GFN1-xTB (tight binding) predicts that Ge has a HV (empirical estimate) of 5.097 GPa, an aggregate compressional wave velocity VP of 4.810 km/s, a polycrystalline transverse sound velocity of 2.612 km/s and a Debye temperature from elastic constants of 299.2 K. When it is measured, the Knoop hardness is 780 kgf/mm² (diamond, 300 K), the longitudinal speed of sound is 5400 m/s (low frequency), the transverse speed of sound is 3.2 km/s (cubic) and the Debye temperature is 370 K (diamond structure, approximate value). optB88-vdW gives zinc-blende GaSb in F-43m (remark: doubtful) a HV (empirical estimate) of 4.112 GPa, an aggregate compressional wave velocity VP of 3.898 km/s, a polycrystalline transverse sound velocity of 2.287 km/s and a Debye temperature from elastic constants of 241.5 K. In the lab, GaSb (F-43m) shows a Knoop hardness of 448 kgf/mm², or 4.39 GPa (single crystal), a longitudinal speed of sound of 4.3 km/s, a transverse speed of sound of 2.52 km/s and a Debye temperature of 266 K (zincblende, 300 K). PET-MAD-S 1.6 (machine-learned potential) gives GaP in Pa3̄ a HV (empirical estimate) of 9.083 GPa, an aggregate compressional wave velocity VP of 5.947 km/s, a polycrystalline transverse sound velocity of 3.674 km/s and a Debye temperature from elastic constants of 454.1 K. In the lab, GaP (F-43m) shows a Knoop hardness of 8.34 GPa, a longitudinal speed of sound of 6.3 km/s, a transverse speed of sound of 3.75 km/s and a Debye temperature of 446 K (300 K).